Computed values

LiCuMgSnSe$_4$ (I-4, #82) was studied in r²SCAN+rVV10, where its calculated smallest direct band-gap energy E$_g$,dir equals 0.90 eV. Ba$_3$Bi$_2$Se$_6$ (C2/m, #12) (spin-paired calculation) was studied in DFT-r2SCAN, where its calculated smallest direct band-gap energy E$_g$,dir equals 2.03 eV. Within DFT-r2SCAN, Th$_2$PON (P3m1, #156) is found to have a calculated smallest direct band-gap energy E$_g$,dir of 1.76 eV. antimonic oxide (C2/c, #15) was studied in DFT-HSE06, where its calculated smallest direct band-gap energy E$_g$,dir equals 2.43 eV. AcThPO$_2$ (P3m1, #156) was studied in DFT-HSE06, where its calculated smallest direct band-gap energy E$_g$,dir equals 2.44 eV. Within DFT-HSE06, xenotime yttrium(III) phosphate (I4$_1$/amd, #141) is found to have a calculated smallest direct band-gap energy E$_g$,dir of 8.10 eV. In the lab, it shows an optical gap of 8.55 eV (powder, 7 K, exciton peak in VUV luminescence excitation spectrum). VHBr (Pmmn) was studied in DFT-HSE06, where its calculated smallest direct band-gap energy E$_g$,dir equals 2.20 eV. Within DFT-HSE06, MgTe (P63/mmc) is found to have a calculated smallest direct band-gap energy E$_g$,dir of 1.33 eV and a calculated energy gap including spin-orbit interaction of 1.22 eV. In experiments on MgTe (zincblende, F-43m), the band gap is 3.4 eV (direct, low temperature). Within r²SCAN+U, ferrous molybdate (P2/c, #13) is found to have a calculated smallest direct band-gap energy E$_g$,dir of 1.27 eV. Within r²SCAN+rVV10, LaMg3As3 (Pnnm) is found to have a calculated smallest direct band-gap energy E$_g$,dir of 1.00 eV. Zn$_4$B$_6$O$_{13}$ (I-43m, #217) was studied in DFT-HSE06, where its calculated smallest direct band-gap energy E$_g$,dir equals 5.64 eV. When it is measured, the band gap is 5.82 eV (powder, absorption spectroscopy). Within DFT-r2SCAN, In$_2$HfO$_5$ (P-1, #2) is found to have a calculated smallest direct band-gap energy E$_g$,dir of 2.24 eV.